Simulation summary

compound	space group	system	functional	remark	result	experimental value
NbPd₂Al	P4/mmm	-	HISS	without LO-TO splitting	highest optical phonon frequency at Γ 308 1/cm	-
BaSrZn4In2Ga2	Amm2	-	PET-OMat-S (machine-learned potential)	-	minimum optical phonon frequency ω_min at the Γ point (imaginary modes negative) 31.23 1/cm	-
Y₄CS₂	Cmmm	-	PBEsol	-	bulk modulus B 84 GPa	-
MgO	P4₂/mnm	under uniaxial strain of -1.5% in the [110] direction	PBEsol	-	minimum optical phonon frequency ω_min at the Γ point (imaginary modes negative) 101.2 1/cm; orientation-averaged phonon thermal conductivity at 300 K 68.66 W/(m·K); phonon thermal conductivity κ_ph in the plane normal to c at 300 K 61.58 W/(m·K); lattice thermal conductivity in the c direction at 300 K 82.84 W/(m·K); average κ_L at 300 K (isotopically pure) 74.03 W/(m·K)	unstrained MgO (Fm-3m): thermal conductivity 42 W/(m K) (ceramic, 293 K, commercial material), thermal conductivity 34.3 W/(m K) (ceramic, 293 K, 3-7% porosity), thermal conductivity 53 W/(m K) (300 K, time-domain thermoreflectance)
LiCaRuGa3	R3m	+1.5% biaxial strain in the (0001) plane	HSE06	-	average volume per atom 18 Å3/atom	-
MgCu₂SiSe₄	I-42m	-	PBEsol	-	average volume per atom 22 Å3/atom	MgCu2SiSe4 (Pmn21): volume 21.98 Å³/atom (293 K, diffraction)
CsAcSeTe	R3m	-	r²SCAN+D3(BJ)	-	hole conductivity effective mass (directional harmonic mean) 0.624 m0	-
In₃Al₅P₆As₂	R3m	-	r²SCAN	-	conduction-band effective mass 0.36 m0	-
Nb₃Mo₃IrAl	R3	-	PBEsol	doubtful: the average over energy may be far from the value at the Fermi level itself, and can even change the other way	DOS within ~0.2 eV of E_F 1.146 states/eV per atom	-
NiPt	Pm-3m	-	HSE06	-	theoretical bandgap energy 0.0 eV	Pt0.5Ni0.5 (alloy, disordered fcc, Fm-3m): band gap 0 eV (a metal, no gap)
KCO₂H	Cmcm	-	evGW0@r²SCAN	-	theoretical E_g^dir 8.783 eV	-
Zr₃InN	Pmmm	-	LDA	-	DOS within ~0.2 eV of E_F 0.688 states/eV per atom	-